Simulation summary

According to GGA-PBEsol, a neutral N-site vacancy (3-fold site) in LiSr2Fe2N3 [#15] (32-atom supercell, referenced to the pure elements) has a formation energy of 2.7 eV.
According to HSE, BaCu3InS4 [#40] has a calculated maximum gap around the Fermi energy of 2.011 eV and a calculated electronic gap between occupied and empty levels of 2.011 eV. In experiments on it, the band gap is 2.02 eV (UV-vis diffuse reflectance).
At the r²SCAN+D3(BJ)-ATM level, a neutral Sb interstitial in BaCaSbBr [#166] (32-atom supercell, referenced to the pure elements) (remark: doubtful: it includes the strain energy of another functional's geometry) shows a formation energy of 1.1 eV.
According to HSE, In8BiAs9 [#8] (middle pair) has a calculated maximum gap around the Fermi energy of 0.465 eV and a calculated electronic gap between occupied and empty levels of 0.465 eV.
At the HSE level, NbCrPt6 [#123] shows an average DOS within approximately ±0.4 eV of the Fermi level of 0.385 states/eV per atom, a spin polarization near EF of 16.55 % and a maximum site-projected spin moment of 3.582 μ_B.
According to TASK, Cd substituting for Ga (4-fold site) in MgZnGa4O8 [R3m] (1 in 16) has a cell spin magnetic moment of 0.998 μ_B and a maximum site-projected spin moment of 0.058 μ_B.
According to HSE12s, ScCo2Al [#221] has an average volume per atom of 13 Å³ per atom.
At the r²SCAN level, a Ga atom occupying an Al lattice site in Ti8Al2C3N3 [#164] (Ga doping level: 25%) shows a cell length a of 3.034 Å, a unit-cell parameter c of 23.34 Å, a ⟨d⟩ from the doped site to its 12 NNs of 2.917 Å and a volume change per atom of -0.222 %.
According to GGA-PBEsol, Bi substituting for Se (site 2 of 2) in Cd4Se3Te [P-4m2] (1 in 12) (remark: doubtful) has a cell spin magnetic moment of 0.333 μ_B and a maximum site-projected spin moment of 0.094 μ_B.
At the v2-sregTM level, AgCu2Al4 (100) [#107] (film thickness 6.9 Å) (remark: doubtful: the cell's symmetry or starting geometry may have kept it from a lower structure) shows an average DOS within approximately ±0.2 eV of the Fermi level of 0.380 states/eV per atom.
According to r²SCAN, MgCdHf2Bi2 [#63] has an enthalpy of formation of -0.2 eV atom⁻¹.
At the r²SCAN level, a Br atom occupying a Se lattice site (8-fold site) in Pd3Se2 [#63] (1 out of 12) shows an average DOS within approximately ±0.4 eV of the Fermi level of 0.566 states/eV per atom.